GGA-PBEsol gives Ga2AsBr (Pmn21) a D_calc of 4.372 g/cm^3, a mean nearest-neighbor separation of 2.472 Å, a lattice parameter a of 3.967 Å, a unit-cell parameter b of 6.074 Å, a c lattice constant of 9.276 Å and a mean bond length at the Br site for 3-fold coordination of 2.668 Å.
GGA-PBEsol predicts that chalcopyrite AlAgSe2 has a D_calc of 5.048 g/cm^3, a mean nearest-neighbor separation of 2.456 Å, a lattice parameter a of 5.908 Å, a c lattice constant of 11.04 Å and a mean bond length at the Ag site for 4-fold coordination of 2.611 Å. As measured, it has a density of 5.07 g/cm³ (chalcopyrite, X-ray) and a = 5.968, c = 10.77 Å (chalcopyrite, 298 K).
r²SCAN gives VNb3Ta2N6 (P3) a D_calc of 9.668 g/cm^3, a mean nearest-neighbor separation of 2.068 Å, a lattice parameter a of 5.177 Å, a c lattice constant of 5.740 Å, a mean bond length at the Ta site for 3-fold coordination of 2.093 Å and a mean bond length at the Nb site for 3-fold coordination of 2.106 Å.
GGA-PBEsol predicts that ordered Zn0.75Hg0.25Te (P-43m) has a D_calc of 6.424 g/cm^3, a mean nearest-neighbor separation of 2.653 Å, a lattice parameter a of 6.167 Å, a mean bond length at the Hg site for 4-fold coordination of 2.783 Å and a mean bond length at the Zn site for 4-fold coordination of 2.635 Å.
GGA-PBEsol gives Ga4LiNa3S8 (P-4) a D_calc of 2.845 g/cm^3, a mean nearest-neighbor separation of 2.390 Å, a lattice parameter a of 6.192 Å, a c lattice constant of 9.305 Å, a mean bond length at the Na site for 4-fold coordination of 2.725 Å and a mean bond length at the Li site for 4-fold coordination of 2.586 Å.
GGA-PBEsol gives HfSi2N4 (I-42d) a D_calc of 6.700 g/cm^3, a mean nearest-neighbor separation of 1.786 Å, a lattice parameter a of 7.073 Å, a c lattice constant of 5.760 Å and a mean bond length at the Hf site for 4-fold coordination of 2.107 Å.
GGA-PBE gives Au2LiCsS2 (C2/m) a D_calc of 5.028 g/cm^3, a mean nearest-neighbor separation of 2.566 Å, a lattice parameter a of 9.532 Å, a unit-cell parameter b of 6.601 Å, a c lattice constant of 6.307 Å and a conventional unit-cell parameter β of 95.61 deg.
GGA-PBEsol predicts that xenotime YPO4 has a D_calc of 4.292 g/cm^3, a mean nearest-neighbor separation of 1.673 Å, a lattice parameter a of 6.883 Å, a c lattice constant of 6.006 Å and a mean bond length at the P site for 4-fold coordination of 1.549 Å. In experiments on it, the density is 4.307 g/cm³ (xenotime (zircon type), 299 K, X-ray density, X-ray diffraction) and a = 6.86 Å (ZrSiO4 type).
GGA-PBE gives Ba6N2BiSb (P-6m2) a D_calc of 5.730 g/cm^3, a lattice parameter a of 7.673 Å, a mean bond length at the Sb site for 12-fold coordination of 3.963 Å and a mean bond length at the Bi site for 12-fold coordination of 3.965 Å.
GGA-PBE gives Zn2CdMgO4 (Pm) a D_calc of 5.131 g/cm^3, a mean nearest-neighbor separation of 2.019 Å, a lattice parameter a of 5.427 Å, a unit-cell parameter b of 3.362 Å, a c lattice constant of 5.880 Å and a conventional unit-cell parameter β of 90.22 deg.
PBE+D3(BJ) gives ReW2S6 (Cm) a D_calc of 8.035 g/cm^3, a mean nearest-neighbor separation of 2.401 Å, a lattice parameter a of 16.24 Å, a unit-cell parameter b of 3.143 Å, a c lattice constant of 6.302 Å and a conventional unit-cell parameter β of 106.5 deg.
GGA-PBEsol gives CuMgZnGaS4 (I-4) a D_calc of 3.732 g/cm^3, a mean nearest-neighbor separation of 2.313 Å, a lattice parameter a of 5.399 Å, a c lattice constant of 10.72 Å, a mean bond length at the Zn site for 4-fold coordination of 2.320 Å and a mean bond length at the Mg site for 4-fold coordination of 2.427 Å.
GGA-PBE predicts that Cu3VSe4 (P-43m) has a D_calc of 5.137 g/cm^3, a mean nearest-neighbor separation of 2.387 Å, a lattice parameter a of 5.648 Å and a mean bond length at the Se site for 4-fold coordination of 2.407 Å. In the lab, it shows a = 5.571 Å (295 K, combined Rietveld refinement of X-ray and neutron powder diffraction).
GGA-PBE predicts that ordered Si0.5Ge0.5 (Iba2) has a D_calc of 4.176 g/cm^3, a mean nearest-neighbor separation of 2.398 Å, a lattice parameter a of 6.842 Å, a unit-cell parameter b of 6.844 Å, a c lattice constant of 6.842 Å and a mean bond length at the Si site for 4-fold coordination of 2.430 Å.
LDA gives SnTiSr2O6 (P4mm) a D_calc of 5.924 g/cm^3, a mean nearest-neighbor separation of 2.071 Å, a lattice parameter a of 5.552 Å, a c lattice constant of 3.981 Å and a mean bond length at the Sr site for 12-fold coordination of 2.791 Å.
r²SCAN predicts that sulvanite-type TaCu3Se4 has a D_calc of 6.262 g/cm^3, a mean nearest-neighbor separation of 2.447 Å, a lattice parameter a of 5.670 Å and a mean bond length at the Se site for 4-fold coordination of 2.449 Å. In the lab, it shows a = 5.661 Å (single crystal, 298 K, single-crystal X-ray diffraction).
r²SCAN predicts that Cu2Pt2Te3S (I4/mmm) has a D_calc of 9.865 g/cm^3, a mean nearest-neighbor separation of 2.617 Å, a lattice parameter a of 5.370 Å, a c lattice constant of 10.88 Å, a mean bond length at the Te site for 6-fold coordination of 2.726 Å and a mean bond length at the S site for 6-fold coordination of 2.622 Å.
GGA-PBE predicts that Ga2B2SbP3 (Fmm2) has a D_calc of 4.440 g/cm^3, a mean nearest-neighbor separation of 2.156 Å, a lattice parameter a of 7.187 Å, a unit-cell parameter b of 7.321 Å, a c lattice constant of 10.68 Å and a mean bond length at the P site for 4-fold coordination of 2.206 Å.
LDA gives HfPbS3 (Pnma) a D_calc of 7.255 g/cm^3, a mean nearest-neighbor separation of 2.538 Å, a lattice parameter a of 8.785 Å, a unit-cell parameter b of 3.689 Å, a c lattice constant of 13.61 Å and a mean bond length at the Hf site for 6-fold coordination of 2.517 Å. Measurements on it find a density of 6.84 g/cm³ (orthorhombic, X-ray density) and a = 8.988, b = 3.739, c = 13.924 Å (diffraction, on the paper's own axes).
GGA-PBEsol predicts that CsCl-type LiAg (Pm-3m) has a D_calc of 6.279 g/cm^3, a mean nearest-neighbor separation of 2.702 Å, a mean bond length at the Li site for 8-fold coordination of 2.702 Å and a mean bond length at the Ag site for 8-fold coordination of 2.702 Å. Experimentally, LiAg (Pm-3m) has a density of 5.99 g/cm³ (CsCl type).
GGA-PBE gives ordered Hf0.5Ti0.5O2 (I41/a) a D_calc of 7.441 g/cm^3, a mean nearest-neighbor separation of 1.905 Å, a lattice parameter a of 4.972 Å, a c lattice constant of 10.48 Å, a mean bond length at the Hf site for 4-fold coordination of 2.138 Å and a mean bond length at the Ti site for 4-fold coordination of 1.859 Å. In the lab, Hf0.5Ti0.5O2 (Pbcn) shows a density of 7.21 g/cm³.
GGA-PBEsol gives Zn9Sn2MgO12 (P31m) a D_calc of 5.629 g/cm^3, a mean nearest-neighbor separation of 1.997 Å, a lattice parameter a of 5.688 Å, a c lattice constant of 10.97 Å, a mean bond length at the Mg site for 4-fold coordination of 2.024 Å and a mean bond length at the Sn site for 4-fold coordination of 2.270 Å.
PBE+D3(BJ) gives Bi2SbAsSe3Te3 (Pm) a D_calc of 7.133 g/cm^3, a mean nearest-neighbor separation of 2.885 Å, a lattice parameter a of 7.199 Å, a unit-cell parameter b of 4.150 Å, a c lattice constant of 9.918 Å and a conventional unit-cell parameter β of 104.1 deg.
GGA-PBEsol gives SnSi2GeO8 (P2) a D_calc of 5.703 g/cm^3, a mean nearest-neighbor separation of 1.796 Å, a lattice parameter a of 4.333 Å, a unit-cell parameter b of 5.280 Å, a c lattice constant of 4.780 Å and a conventional unit-cell parameter β of 91.57 deg.
GGA-PBEsol predicts that TiSO (Cmmm) has a D_calc of 3.802 g/cm^3, a mean nearest-neighbor separation of 2.095 Å, a lattice parameter a of 6.546 Å, a unit-cell parameter b of 8.519 Å, a c lattice constant of 3.005 Å and a mean bond length at the O site for 3-fold coordination of 1.977 Å.
GGA-PBEsol gives Pd2Pt2SiGe3 (Pm) a D_calc of 11.21 g/cm^3, a mean nearest-neighbor separation of 2.463 Å, a lattice parameter a of 5.699 Å, a unit-cell parameter b of 3.614 Å, a c lattice constant of 6.103 Å and a conventional unit-cell parameter β of 90.06 deg.
r²SCAN predicts that ordered Mg0.75Zn0.25O (Pm-3m) has a D_calc of 4.461 g/cm^3, a mean nearest-neighbor separation of 2.111 Å, a lattice parameter a of 4.223 Å, a mean bond length at the Zn site for 6-fold coordination of 2.111 Å and a mean bond length at the Mg site for 6-fold coordination of 2.111 Å.
GGA-PBEsol predicts that Al4B4As5PSb2 (P1) has a D_calc of 4.446 g/cm^3, a mean nearest-neighbor separation of 2.188 Å, a lattice parameter a of 6.493 Å, a unit-cell parameter b of 7.247 Å, a c lattice constant of 7.626 Å and an avg. NN distance (As) of 2.111 Å.
r²SCAN predicts that AlIn3AsP2Sb (Ima2) has a D_calc of 4.806 g/cm^3, a mean nearest-neighbor separation of 2.512 Å, a lattice parameter a of 8.526 Å, a unit-cell parameter b of 8.484 Å, a c lattice constant of 12.04 Å and a mean bond length at the P site for 4-fold coordination of 2.557 Å.
GGA-PBE predicts that ZnBe5O6 (P31m) has a D_calc of 3.676 g/cm^3, a mean nearest-neighbor separation of 1.680 Å, a lattice parameter a of 4.871 Å, a c lattice constant of 4.539 Å, a mean bond length at the Be site for 4-fold coordination of 1.675 Å and a mean bond length at the Zn site for 4-fold coordination of 1.966 Å.
GGA-PBEsol gives Zn6TeS2Se3 (C2) a D_calc of 5.134 g/cm^3, a mean nearest-neighbor separation of 2.381 Å, a lattice parameter a of 12.55 Å, a unit-cell parameter b of 5.610 Å, a c lattice constant of 7.948 Å and a conventional unit-cell parameter β of 108.4 deg.
GGA-PBEsol predicts that ordered GeTe0.75S0.25 (Pm-3m) has a D_calc of 6.072 g/cm^3, a mean nearest-neighbor separation of 2.889 Å, a lattice parameter a of 5.778 Å, a mean bond length at the S site for 6-fold coordination of 2.889 Å and a mean bond length at the Te site for 6-fold coordination of 2.889 Å.